{"compound": "MoSnPtTe6", "space_group": "#8", "method": "DFT-r2SCAN", "ρ [g/cm3]": 7.513, "average nearest-neighbor distance ⟨dNN⟩ [Å]": 2.706, "a-axis length [Å]": 13.95, "b lattice parameter [Å]": 3.934, "c-axis length [Å]": 9.555, "conventional unit cell angle β [°]": 97.70}
{"compound": "Pb7Si2C3", "space_group": "P3m1", "method": "DFT-r2SCAN", "ρ [g/cm3]": 9.047, "average nearest-neighbor distance ⟨dNN⟩ [Å]": 2.462, "a-axis length [Å]": 3.409, "c-axis length [Å]": 28.14, "average distance from the Pb site to its first coordination shell [Å]": 2.973}
{"compound": "NbTi4N5", "space_group": "#139", "method": "DFT-r2SCAN", "ρ [g/cm3]": 6.027, "average nearest-neighbor distance ⟨dNN⟩ [Å]": 2.106, "a-axis length [Å]": 3.026, "c-axis length [Å]": 21.32, "average Nb-site bond length (6 nearest neighbors) [Å]": 2.155}
{"compound": "HfZr2CrC4", "space_group": "C2/m", "method": "DFT-r2SCAN", "ρ [g/cm3]": 8.015, "average nearest-neighbor distance ⟨dNN⟩ [Å]": 2.245, "a-axis length [Å]": 10.65, "b lattice parameter [Å]": 3.267, "c-axis length [Å]": 5.571, "conventional unit cell angle β [°]": 99.71}
{"compound": "IrNi3Cu2", "space_group": "#164", "method": "DFT-r2SCAN", "ρ [g/cm3]": 11.84, "average nearest-neighbor distance ⟨dNN⟩ [Å]": 2.513, "a-axis length [Å]": 5.068, "c-axis length [Å]": 6.246, "average Ir-site bond length (12 nearest neighbors) [Å]": 2.542}
{"compound": "Sr3WS6", "space_group": "#12", "method": "DFT-r2SCAN", "ρ [g/cm3]": 4.126, "average nearest-neighbor distance ⟨dNN⟩ [Å]": 2.557, "a-axis length [Å]": 11.93, "b lattice parameter [Å]": 7.062, "c-axis length [Å]": 7.231, "conventional unit cell angle β [°]": 122.4}
{"compound": "MgPb2ZnS4", "space_group": "#82", "method": "DFT-PBEsol", "ρ [g/cm3]": 4.943, "average nearest-neighbor distance ⟨dNN⟩ [Å]": 2.474, "a-axis length [Å]": 6.278, "c-axis length [Å]": 10.78, "average S-site bond length (4 nearest neighbors) [Å]": 2.614}
{"compound": "Ti4CrMoPt2", "space_group": "#123", "method": "DFT-r2SCAN", "ρ [g/cm3]": 10.03, "average nearest-neighbor distance ⟨dNN⟩ [Å]": 2.675, "a-axis length [Å]": 4.424, "c-axis length [Å]": 6.170, "average Pt-site bond length (8 nearest neighbors) [Å]": 2.742}
{"compound": "HfTa3Nb4", "space_group": "I4/mmm", "method": "DFT-r2SCAN", "ρ [g/cm3]": 12.30, "average nearest-neighbor distance ⟨dNN⟩ [Å]": 2.862, "a-axis length [Å]": 6.665, "c-axis length [Å]": 13.29}
{"compound": "Hf2Se5S", "space_group": "#6", "method": "r2SCAN+D3(BJ)", "ρ [g/cm3]": 7.099, "average nearest-neighbor distance ⟨dNN⟩ [Å]": 2.482, "a-axis length [Å]": 5.350, "b lattice parameter [Å]": 3.698, "c-axis length [Å]": 9.343, "conventional unit cell angle β [°]": 97.32}
{"compound": "TlSe-type InGaSe2", "system": "P4/ncc before relaxation", "experiment": "a = 8.051, c = 6.317 Å (X-ray diffraction)", "method": "DFT-r2SCAN", "ρ [g/cm3]": 5.514, "average nearest-neighbor distance ⟨dNN⟩ [Å]": 2.575, "a-axis length [Å]": 8.218, "c-axis length [Å]": 6.109, "smallest separation between any gallium atom and another atom [Å]": 2.416}
{"compound": "YFe2", "space_group": "#227", "experiment": "a = 7.357 Å (Laves phase, X-ray powder diffraction)", "method": "DFT-PBEsol", "ρ [g/cm3]": 7.386, "average nearest-neighbor distance ⟨dNN⟩ [Å]": 2.662, "a-axis length [Å]": 7.119, "average Y-site bond length (16 nearest neighbors) [Å]": 2.984}
{"compound": "Cu3AsSe3", "space_group": "#161", "experiment": "Cu3AsSe3 (mgriite): density = 4.93 g/cm³", "method": "DFT-r2SCAN", "ρ [g/cm3]": 6.169, "average nearest-neighbor distance ⟨dNN⟩ [Å]": 2.428, "a-axis length [Å]": 10.90, "c-axis length [Å]": 7.886, "average Cu-site bond length (3 nearest neighbors) [Å]": 2.451}
{"compound": "Sr3HgSb2O9", "space_group": "#164", "method": "DFT-HSE06", "ρ [g/cm3]": 6.681, "average nearest-neighbor distance ⟨dNN⟩ [Å]": 2.152, "a-axis length [Å]": 5.760, "c-axis length [Å]": 7.361, "average Hg-site bond length (6 nearest neighbors) [Å]": 2.251}
{"compound": "Zr3SSe2Te3", "space_group": "P3m1", "method": "r2SCAN+rVV10", "ρ [g/cm3]": 5.614, "average nearest-neighbor distance ⟨dNN⟩ [Å]": 2.761, "a-axis length [Å]": 3.863, "c-axis length [Å]": 19.38, "average distance from the Zr site to its first coordination shell [Å]": 2.752}
{"compound": "CdBi2O6", "space_group": "#162", "method": "DFT-r2SCAN", "ρ [g/cm3]": 8.134, "average nearest-neighbor distance ⟨dNN⟩ [Å]": 2.145, "a-axis length [Å]": 5.556, "c-axis length [Å]": 4.782, "average Cd-site bond length (6 nearest neighbors) [Å]": 2.346}